First-principles data

hafnium tungsten oxide HfWO4 [P2_1, #4] / DFT-PBE / formation energy: -2.5 eV atom⁻¹
Ag (silver) [R-3m, #166] / SCC-DFTB (tight binding) / cell volume per atom: 19 A^3/atom; vs experiment: Ag (Fm-3m): volume = 17.05 Å³/atom (293 K, diffraction)
zirconium tungsten carbide ZrWC2, film with its surfaces parallel to the (11-20) planes, approximately 9 Å thick, indexed in the ordered unit cell, with V on the outermost W sites / DFT-PBEsol / calculated E_gap: 0.0 eV
In2SbBi [P4mm, #99], neutral fluorine at an interstitial site, 32-atom supercell, referenced to the pure elements / PBE+D3(BJ) / E_f: -2.2 eV
ZrNBr [Pmmn], sheet, 2 layers / PBE+D2 / valence band maximum below the vacuum level: 6.4 eV
zirconium titanium nitride Zr2TiN3 [P2/m, #10] / optB88-vdW / D(E) averaged from about 0.4 eV below to about 0.4 eV above E_F: 0.394 states/eV per atom
BiSb3Se3Te3 [Cm, #8], antimony-site zinc (site 1 of 3), site fraction 1/9 / PET-OMat-S+D3(BJ) (machine-learned potential) / substitution energy E_sub: 0.2 eV
Si5C3 [P-43m] / DFT (LDA) / cell volume per atom: 12 A^3/atom
A-type Y2O3 [P-3m1], (0001) surface, 17.3 Å film / DFT (LDA) / calculated direct gap E_g,dir: 4.239 eV; vs experiment: bulk Y2O3 (Ia-3): band gap = 5.6 eV (approximate value)
Co [Fm-3m], (001) surface, 19.1 Å film / DFT (LDA) (remark: doubtful: it includes the strain energy of another functional's geometry) / E_surf: 3.2 J/m^2; vs experiment: Co (Fm-3m): mean surface energy = 2.282 J/m² (high temperature, near melting point)
ZnSiO3 (zinc metasilicate) [R32, #155], neutral vacant zinc site, 40 atoms per supercell / DFT-PBEsol (remark: doubtful: the moment doesn't fit the electron count, so bands are partly filled on this k-mesh) / total spin magnetic moment of the cell: 1.802 μ_B / largest local spin magnetic moment μ_spin: 0.172 μ_B
SnSiGe2 [R3m], Ga substituting for Si, 1 in 7 / DFT-PBEsol (remark: doubtful: it includes the strain energy of another functional's geometry) / substitution energy E_sub: -0.3 eV